Simulation summary

Q: What does DFT-PBE give for the (001) surface plane of Ni3Sn2Sb2 (space group C2/m, monoclinic) (film 5.1 angstroms in thickness)?
A: The work function is 4.3 eV.

Q: What does DFT (LDA) give for a sheet of GeBi2Te4 (space group R3m) (1 layer) (remark: doubtful)?
A: The electron affinity is 4.4 eV.

Task: estimate the r²SCAN+D3(BJ)-ATM result for the (010) surface plane of In5P2AsSb2 (space group Cm, monoclinic) (film 8.7 angstroms in thickness) (remark: doubtful: it includes the strain energy of another functional's geometry).
Answer: surface energy 0.6 J/m2

Task: estimate the DFT-PBE result for the (10-10) surface plane of wurtzite aluminium antimonide (space group P6_3mc, hexagonal) (film 11.4 angstroms in thickness).
Answer: mean distance to the nearest neighbour 2.666 Å, distance between the film's outermost nuclei 9.472 Å and shortest distance between two atoms 2.605 Å

Q: What does PBE+D3(BJ) give for a neutral native sulfur interstitial in molybdenite (moly disulfide) (space group P6_3/mmc, hexagonal) (24-atom cell, S-rich growth conditions)?
A: The formation energy is 2.7 eV.

Q: What does DFT-PBE give for tetragonal zirconium trialuminide?
A: The volume is 17 Å³/atom.
Experimentally, it has a volume of 17.26 Å³/atom (diffraction).

Task: estimate the DFT-PBEsol result for the (100) surface plane of Ni2InSb (space group Pmn2_1, orthorhombic) (film 3.8 angstroms in thickness).
Answer: work function 4.3 eV

Q: What does DFT-HSE06 give for W2MoSi3Ge3 (space group C2, monoclinic) (remark: doubtful: it includes the strain energy of another functional's geometry)?
A: The energy of mixing from W2MoSi6 and W2MoGe6 in the C222 structure is 30.75 meV/atom.

Q: What does PW91 give for the (11-20) surface plane of In4AlP3As2 (space group R3m, rhombohedral) (film 8.2 angstroms in thickness) (remark: doubtful: it includes the strain energy of another functional's geometry)?
A: The surface energy is 0.5 J/m2.

Task: estimate the DFT-PBEsol result for ordered Ge0.1Si0.9 (space group R3m, rhombohedral).
Answer: lattice constant a 3.865 Å and lattice constant c 47.28 Å

Q: What does TPSS give for a gallium-for-silicon substitution (site 1 of 4) in HfSiC2 (space group Cm, monoclinic) (site fraction 1/12) (remark: doubtful: it includes the strain energy of another functional's geometry)?
A: The substitution energy is 1.4 eV.

Task: estimate the HSE06@PBE result for ilmenite-type lithium metaniobate (space group R-3, rhombohedral).
Answer: calculated smallest direct gap 5.905 eV
In the lab, LiNbO3 (R3c) shows a smallest direct gap of 4.0 eV (single crystal, 298 K, direct transition).

Task: estimate the DFT-PBE result for Si substituting for Al in a sheet of AlBP2 (1 in 8).
Answer: electron affinity 3.6 eV

Q: What does DFT-PBE give for GeBiSbTe4 (space group Pm, monoclinic) (remark: doubtful)?
A: The electron effective mass is 0.23 m_e.

Q: What does HSE06@PBE give for a 2D form of SnGeSeTe (space group Pm, monoclinic) (2-layer-thick film) (remark: doubtful)?
A: The ionization potential is 3.8 eV.

Task: estimate the PBE+rVV10L result for the (10-10) surface plane of hcp elemental ruthenium (film 4.7 angstroms in thickness).
Answer: density of states within about 0.2 eV of the Fermi level 1.452 states/eV per atom